DFT results

SnAu2Ag5Sb (Imm2) by OFR2 => volume per atom 19 A^3/atom
FeSrBa2O6 (I4/m) by OFR2 => total magnetic moment per atom 0.4 μB/atom
PbCd2Se2Te (P3m1) by WC (remark: doubtful: it includes the strain energy of another functional's geometry) => ΔEf -0.3 eV per atom
Li2SOH2 (Pm) by HSE06 => calculated band gap Eg 4.9 eV
Y2Al3 (Cmcm) by r²SCAN => elastic Debye temperature θD 434.4 K
NiSr3O4 (Pm-3m), keeping the Sr3PbO4 lattice by TASK (remark: doubtful) => electron band mass 1.49 m_0
Cs6O2ClBr (Cmmm) by DD-PBE0 => calculated band gap Eg 2.9 eV
KFr2I3 (P-3m1), ordered, space group P-3m1, 17% unlike pairs by r²SCAN => volume per atom 56 A^3/atom
CdAg2SiSeTe3 (Aem2), ordered, space group Cm, 42% unlike pairs by PBEsol => ΔEf -0.2 eV per atom
InPd4Au (Cmmm) by r²SCAN => compression modulus 162 GPa
Pd5MnAl4 (P4/mmm) by PBEsol+SOC (remark: not the ground state) => largest single-site spin moment (m_max) 3.903 Bohr magnetons, magnitude of the largest atomic orbital magnetic moment 0.013 Bohr magnetons
Pd3Co7Fe2 (Cm) by HSE12s => DOS near EF (about ±0.4 eV) 0.277 states/eV per atom, spin polarisation in the vicinity of the Fermi level -26.47 %, largest single-site spin moment (m_max) 3.582 Bohr magnetons
WMo3S2Te6 (Imm2) by r²SCAN+rVV10 => maximum first-shell Mo–neighbour separation r_max 2.739 Å
barium manganese tungstate (Fm-3m), at 10 GPa by r²SCAN-L => largest single-site spin moment (m_max) 4.399 Bohr magnetons; vs measured: Ba2MnWO6 (Fm-3m): ordered moment = 4.5 μB (for Mn, give or take 0.1, at 2 K, by neutron diffraction, on a powder)
TaScSr2O6 (P4/mmm) by mBJ => calculated direct band gap 2.792 eV
Bi2FeF8 (C2/m), +1.5% (001) biaxial strain, out-of-plane dimension fixed by PET-OMat-S (machine-learned potential) => strain energy 3.274 meV/atom, average in-plane stress (tensile positive) 2.249 GPa